orthorhombic TbMnO3 / PET-OMat, harmonic, on a structure that the potential relaxed and DFT didn't (remark: without LO-TO splitting) / top optical phonon: 570 cm⁻¹ [observed: highest zone-centre phonon 644.4 cm⁻¹ (orthorhombic perovskite, single crystal, 300 K, far-infrared reflectivity)]